Computed values

Calculations on trigonal In3P2As (space group #164) (under uniaxial strain of +0.5% in the [0001] direction) with DFT-PBEsol yield a resistivity at 300 K of 29.7 μΩ cm.
With DFT-r2SCAN, we obtain for chalcopyrite CuBS2 a volume of 14.1 Å³ per atom.
With DFT-HSE06, we obtain for cubic Rb3WS4 (space group #217) a volume of 32.9 Å³ per atom.
Calculations on rhombohedral Si2GeSn (space group #166) with TM yield a density of states within about 0.2 eV of the Fermi level of 0.048 states/eV per atom.
Calculations on rhombohedral TiAs2S6 (space group #146) (-1.5% (0001) biaxial strain) with HSE06+D3 yield a computed band gap of 2.16 eV.
With DFT-r2SCAN, we obtain for rhombohedral TiSe2 (space group #166) a computed band gap of 0.00 eV. Measurements on TiSe2 (1T, normal state (1x1x1), P-3m1) find a band gap of 0.08 eV (300 K, ARPES).
With PET-OMat-S (machine-learned potential), we obtain for rhombohedral SrCa2Zn2Ga2 (space group #166) a lowest optical phonon at the zone centre (negative if imaginary) of 57.92 cm⁻¹.
With PET-OMat-S (machine-learned potential), we obtain for tetragonal TiRhCuSi2 (space group #119) an elastic constant C44 of 50.88 GPa and a Poisson's ratio (Hill average) of 0.384.
With MACE-MPA-0 (machine-learned potential), we obtain for rhombohedral Pb4SnSe2Te3 (space group #160) (-4.5% (0001) biaxial strain, out-of-plane dimension fixed) a lowest optical phonon at the zone centre (negative if imaginary) of 35.89 cm⁻¹.
Calculations on Ga2SeS2 (space group Cm) with DFT-HSE06 yield a mean distance from S to its 2 nearest neighbours of 2.297 Å and a mean distance from Se to its 2 nearest neighbours of 2.379 Å.
Calculations on tetragonal BeCu2 (space group #139) with DFT-r2SCAN yield a density of 7.410 g/cm³, a mean distance to the nearest neighbour of 2.298 Å, a lattice constant a of 2.679 Å, a lattice constant c of 8.502 Å and a mean distance from the Cu site to its 4 nearest neighbours of 2.298 Å.
Calculations on Ta3NbW4 (space group Cmmm) with DFT-PBEsol yield a density of states within about 0.2 eV of the Fermi level of 0.732 states/eV per atom, a shear modulus (Hill average) of 73.76 GPa, a Young's modulus (Hill average) of 202.2 GPa, a Poisson's ratio (Hill average) of 0.370, a longitudinal speed of sound in a polycrystal of 4.556 km/s and a transverse speed of sound in a polycrystal of 2.067 km/s.